| Compound | Space group | System | measured | Theory | Remark | Result |
|---|---|---|---|---|---|---|
| MgZn6O7 | #146 | neutral point defect V_{Zn} (site 1 of 2), 28-atom cell, from the pure elements | - | HSE06 | doubtful: it includes the strain energy of another functional's geometry | E_form 7.2 eV |
| YSc3Ni4 | #166 | - | - | HISS | - | density of states within about 0.4 eV of the Fermi energy 0.477 states/eV per atom |
| PbCd3Se2S2 | #8 | - | - | PET-MAD-S 1.6 (machine-learned potential) | - | atomic volume 28 Å3/atom |
| Ag2CuAl(1 1 0) surface | #99 | 6.4 Å film | - | HSE06 | - | density of states within about 0.2 eV of the Fermi energy 0.321 states/eV per atom |
| MgSc2Hf | P4/mmm | (110) surface, 11.3 Å film | - | rev-vdW-DF2 | - | density of states within about 0.2 eV of the Fermi energy 1.484 states/eV per atom |
| Bi2S2Se(1 0 0) surface | #71 | 12.2 Å film | - | LDA | - | E_vac − E_CBM 4.1 eV |
| EuAgSeF | P4/nmm | (100) surface, 10.2 Å film | - | HSE06 | - | valence band maximum below the vacuum level 3.7 eV |
| TiHg(1 0 1) surface | #123 | 14.4 Å film | - | PBEsol+DMFT | - | theoretical bandgap 0.0 eV |
| Mg6ZnAl | #187 | point defect Ge_{Al}, 1 in 6 | - | HSE06 | doubtful: it includes the strain energy of another functional's geometry | ΔE_sub -0.3 eV |
| AuAg2(1 0 0) surface | #71 | 10.0 Å film | - | PBEsol+D3 | doubtful: it includes the strain energy of another functional's geometry | γ_surf 1.7 J m-2 |
| AgInTe2 | #33 | - | AgInTe2 (I-42d): band gap = 0.96 eV | r2SCAN | - | theoretical bandgap 0.6 eV |
| MgIrZn(1 1 0) surface | #107 | 17.8 Å film | - | MS-B86bl | doubtful: it includes the strain energy of another functional's geometry | γ_surf 1.5 J m-2 |